Computed values

- Ga1 N1 (P63/mmc): revTPSS volume 9.7 Å³ per atom [experimental value: Ga1 N1 (P63mc): volume 11.52 Å³/atom (diffraction)]
- Al1 Ga2 P2 Sb1 (Imm2), biaxial ε∥ = -2.25%, (001) plane: HSE06+D3(BJ) calculated smallest direct gap 1.525 eV
- Fe1 Ni4 Pt3 (I4/mmm): PBE net magnetic moment 0.84 μB per atom
- Bi1 K1 Te2 (R-3m), (0001) plane strained biaxially by +1.6%, remaining dimensions unchanged: PBE (remark: doubtful) static dielectric constant 38.9
- TiSiN2O (Cc): B3LYP calculated band gap 4.12 eV
- Co3 Fe2 Pd3 (P-4m2): EAM (force field) elastic constant C44 85.08 GPa, Poisson's ratio (Hill average) 0.362
- Bi2 Ru1 (Pnnm): LDA (VWN) calculated band gap 0.00 eV
- Hg1 Se1 Te2 Zn2 (P3m1), biaxial ε∥ = -3.6%, (0001) plane: PBEsol lattice constant a 4.137 Å, lattice constant c 10.87 Å, density 6.856 g/cm³, mean distance to the nearest neighbour 2.550 Å, shortest distance from Te to its first shell of neighbours 2.582 Å, longest distance from Te to its first shell of neighbours 2.752 Å
- Hf2Nb2CrC5 (R3m): PBEsol density 9.940 g/cm³, mean distance to the nearest neighbour 2.199 Å, lattice constant a 3.163 Å, lattice constant c 37.87 Å, mean distance from the Cr site to its 6 nearest neighbours 2.113 Å
- Ag1 Mg1 (R-3m): AM05 formation energy -0.12 eV per atom [experimental value: Ag1 Mg1 (Pm-3m): formation enthalpy -36.9 kJ/mol (273 K, tin solution calorimetry)]
- O3 Pb1 Ti1 (P4mm): vdW-DF-C09 lowest optical phonon at the zone centre (negative if imaginary) 58.09 cm⁻¹
- Cr1 O6 W1 (Amm2): rev-vdW-DF2 calculated band gap 0.97 eV
- Ga1 S1 Sb1 Te2 (Pm): r²SCAN (remark: doubtful: it includes the strain energy of another functional's geometry) formation energy -0.23 eV per atom
- Ir1 O4 Rh1 (Cmmm), under 16 GPa pressure: PBE lowest optical phonon at the zone centre (negative if imaginary) 111.0 cm⁻¹
- Ag2 In1 Sn1 (Cmmm), biaxial ε∥ = -1%, (010) plane: r²SCAN mean Fermi velocity 11.96 10⁵ m/s, energy relative to the unstrained cell 1.544 meV/atom, mean in-plane stress, positive in tension -1.196 GPa
- F6 Li2 Sn1 (P-31m), under uniaxial strain of +0.5% in the [11-20] direction: PBE volume 11.4 Å³ per atom